- PdCoSi2 (space group #4), (001) plane strained biaxially by +0.5%: PBE cell parameter a 4.664 Å, b-axis lattice constant 4.687 Å, unit cell dimension c 4.624 Å, volumetric mass density 7.284 g/cm3, mean nearest-neighbour distance 2.400 Å, shortest center-to-vertex distance in the Pd coordination polyhedron 2.441 Å
- SnMgSb2 (space group #46): PBE cell parameter a 6.266 Å, b-axis lattice constant 8.376 Å, unit cell dimension c 8.427 Å, volumetric mass density 5.805 g/cm3, mean nearest-neighbour distance 2.989 Å
- hcp Hf (space group P63/mmc): PBE cell parameter a 3.202 Å, unit cell dimension c 5.055 Å, volumetric mass density 13.21 g/cm3, mean nearest-neighbour distance 3.132 Å; vs experiment: a = 3.194, c = 5.051 Å (hcp, 298 K, average for 100% Hf samples), density = 13.28 g/cm³ (298 K, from structural data)
- Zn3CdSe2Te2 (space group #6), at 0.5 GPa: r²SCAN cell parameter a 5.945 Å, b-axis lattice constant 4.213 Å, unit cell dimension c 8.527 Å, volumetric mass density 5.611 g/cm3, mean nearest-neighbour distance 2.527 Å, shortest center-to-vertex distance in the Zn coordination polyhedron 2.459 Å
- MnFe2Si (space group Fm-3m): PBEsol cell parameter a 5.521 Å, volumetric mass density 7.683 g/cm3, mean nearest-neighbour distance 2.391 Å; vs experiment: a = 5.685 Å (polycrystal, 295 K, X-ray diffraction)
- SbAgSn2Al2 (space group #187), at 3 GPa: PBE cell parameter a 4.909 Å, unit cell dimension c 6.317 Å, volumetric mass density 6.562 g/cm3, mean nearest-neighbour distance 2.879 Å, shortest center-to-vertex distance in the Sb coordination polyhedron 2.834 Å, longest Sb–neighbour distance in the first coordination sphere 3.292 Å
- Al3As2Sb (space group #156), (0001) plane strained biaxially by +1%: r²SCAN cell parameter a 4.162 Å, unit cell dimension c 20.32 Å, volumetric mass density 3.841 g/cm3, mean nearest-neighbour distance 2.511 Å, shortest center-to-vertex distance in the Sb coordination polyhedron 2.606 Å, longest Sb–neighbour distance in the first coordination sphere 2.674 Å
- Ti2LuNaO6 (space group #38): PBE cell parameter a 7.705 Å, b-axis lattice constant 5.445 Å, unit cell dimension c 5.653 Å, volumetric mass density 5.457 g/cm3, mean nearest-neighbour distance 1.961 Å, shortest center-to-vertex distance in the Na coordination polyhedron 2.465 Å
- TiSO5 (space group #62), +1% uniaxial strain parallel to [010]: PBEsol cell parameter a 11.09 Å, b-axis lattice constant 5.307 Å, unit cell dimension c 6.568 Å, volumetric mass density 2.748 g/cm3, mean nearest-neighbour distance 1.562 Å, shortest center-to-vertex distance in the O coordination polyhedron 1.463 Å; vs experiment: TiSO5 (Pnma): a = 10.953, b = 5.152, c = 6.426 Å (298 K, diffraction, on the paper's own axes); unstrained TiSO5 (orthorhombic, Pmn21): density = 2.96 g/cm³
- Co2Ni3Si10 (space group Immm), -1.5% uniaxial strain along [100]: r²SCAN cell parameter a 3.714 Å, b-axis lattice constant 5.389 Å, unit cell dimension c 18.86 Å, volumetric mass density 5.057 g/cm3, mean nearest-neighbour distance 2.293 Å, shortest center-to-vertex distance in the Co coordination polyhedron 2.284 Å
- Rb3Cs3O2Br2 (space group #69), (001) plane strained biaxially by -1.5%: PBE cell parameter a 10.99 Å, b-axis lattice constant 11.31 Å, unit cell dimension c 11.87 Å, volumetric mass density 3.810 g/cm3, mean nearest-neighbour distance 3.048 Å, shortest center-to-vertex distance in the Br coordination polyhedron 3.944 Å
- alpha-WB (space group #141), -2% uniaxial strain parallel to [110]: r²SCAN cell parameter a 3.104 Å, unit cell dimension c 17.03 Å, volumetric mass density 15.76 g/cm3, mean nearest-neighbour distance 2.078 Å, shortest center-to-vertex distance in the B coordination polyhedron 1.876 Å, longest B–neighbour distance in the first coordination sphere 1.876 Å; vs experiment: unstrained WB (B_g (MoB type), I41/amd): a = 3.097, c = 16.957 Å; unstrained WB (α, tetragonal, I41/amd): density = 16 g/cm³ (theoretical density)
- BiSbSeTe2 (space group R3m): PBE+D3(BJ) cell parameter a 4.243 Å, unit cell dimension c 29.55 Å, volumetric mass density 7.192 g/cm3, mean nearest-neighbour distance 3.018 Å
- Zn3Cd2MgO6 (space group #8), -1.5% uniaxial strain parallel to [001]: PBEsol cell parameter a 12.45 Å, b-axis lattice constant 3.350 Å, unit cell dimension c 7.864 Å, volumetric mass density 5.680 g/cm3, mean nearest-neighbour distance 2.003 Å, shortest center-to-vertex distance in the Cd coordination polyhedron 2.153 Å
- RuMnO3 (space group #161), (0001) plane strained biaxially by -2%: PBE cell parameter a 4.907 Å, unit cell dimension c 14.63 Å, volumetric mass density 6.660 g/cm3, mean nearest-neighbour distance 1.947 Å, shortest center-to-vertex distance in the O coordination polyhedron 1.925 Å, longest O–neighbour distance in the first coordination sphere 2.107 Å
- NbBiPb2O6 (space group #38), -2% uniaxial strain parallel to [001]: PBE cell parameter a 8.089 Å, b-axis lattice constant 6.423 Å, unit cell dimension c 6.881 Å, volumetric mass density 7.546 g/cm3, mean nearest-neighbour distance 2.074 Å, shortest center-to-vertex distance in the Nb coordination polyhedron 1.829 Å
- Mo3TiSe4Te4 (space group #6), (001) plane strained biaxially by -1.2%: rev-vdW-DF2 cell parameter a 6.107 Å, b-axis lattice constant 3.396 Å, unit cell dimension c 13.49 Å, volumetric mass density 6.976 g/cm3, mean nearest-neighbour distance 2.606 Å, shortest center-to-vertex distance in the Ti coordination polyhedron 2.510 Å
- Ag5MnLu2B2 (space group #127): PBE cell parameter a 9.387 Å, unit cell dimension c 3.778 Å
- tetragonal Ta5Si3: r²SCAN cell parameter a 6.530 Å, unit cell dimension c 11.87 Å, volumetric mass density 12.98 g/cm3, mean nearest-neighbour distance 2.558 Å, shortest center-to-vertex distance in the Ta coordination polyhedron 2.563 Å, longest Ta–neighbour distance in the first coordination sphere 3.209 Å; vs experiment: a = 9.86, c = 5.05 Å (tetragonal), density = 13.401 g/cm³ (X-ray)
- Tl9GdTe6 (space group #87): PBE+U cell parameter a 9.009 Å, unit cell dimension c 13.58 Å; vs experiment: a = 8.87, c = 13.027 Å (polycrystal, powder X-ray diffraction)
- CrZnY2O6 (space group #14): PBE+U cell parameter a 5.324 Å, b-axis lattice constant 5.636 Å, unit cell dimension c 9.218 Å, β (conventional cell) 124.2 degrees
- TiZrPb2O6 (space group #87): PBEsol cell parameter a 5.655 Å, unit cell dimension c 8.118 Å, volumetric mass density 8.309 g/cm3, mean nearest-neighbour distance 2.111 Å
- CaLaCo3O7 (space group P21): PBE+U cell parameter a 5.304 Å, b-axis lattice constant 7.869 Å, unit cell dimension c 8.002 Å, β (conventional cell) 91.60 degrees
- ReMoS3Se (space group #156): PBE+D3(BJ) cell parameter a 3.174 Å, unit cell dimension c 24.35 Å, volumetric mass density 7.149 g/cm3, mean nearest-neighbour distance 2.417 Å